Calculated properties

crystal, space group, case, theory, result, experiment
perovskite-type Sc3BIn, -, -, DFT-PBE, "Drude ħω_p (rms average over x, y and z) 2.568 eV; orientationally averaged ρλ figure of merit 17.72 10⁻¹⁶ Ω m²; polycrystalline Poisson's ratio ν (Hill average) 0.215; isotropic aggregate VP 6.006 km/s; S-wave velocity of the polycrystalline material 3.619 km/s; θD^el 434.4 K", -
W2GeSiO8, P3m1, -, DFT (LDA), average DOS within approximately ±0.4 eV of the Fermi level 0.264 states/eV per atom, -
hexagonal silicon carbide, "P63/mmc, #194", -, non-SCC DFTB (tight binding), volume 11.5 Å3/atom, "SiC (51-layer polytype, R3m): volume = 10.34 Å³/atom (diffraction)"
AuBiSn2O6, Pmm2, -, DFT-PBEsol, "calculated direct gap Eg,dir 0.890 eV", -
trigonal Hf2MoN3, "P-3m1, #164", -, DFT (LDA), average DOS within approximately ±0.2 eV of the Fermi level 0.445 states/eV per atom, -
SnGeSi2O8, Pm, +1% biaxial strain in the (001) plane, MACE-MPA-0 (machine-learned potential), volume 9.6 Å3/atom, -
MoWTe4, P-6m2, -, DFT-PBE, calculated band gap 0.75 eV, -
tetragonal Li5InP, "P4/mmm, #123", -, PET-OMat-S (machine-learned potential), formation energy per atom -0.42 eV atom⁻¹, -
CrF2, P21/c, +2.25% uniaxial strain along [100], HSEsol, magnetization M 1.33 μB per atom, -
monoclinic MgHgZn2O4, "Pm, #6", -, MACE-MPA-0 (machine-learned potential), minimum optical phonon frequency ω_min at the Γ point (imaginary modes negative) 36.68 cm^-1, -
trigonal InY2AlN4, "P3m1, #156", -, PBE0@PBE, "calculated direct gap Eg,dir 2.722 eV", -
La3Ta2N3O4, I-4m2, -, DFT (r2SCAN), average DOS within approximately ±0.4 eV of the Fermi level 0.257 states/eV per atom, -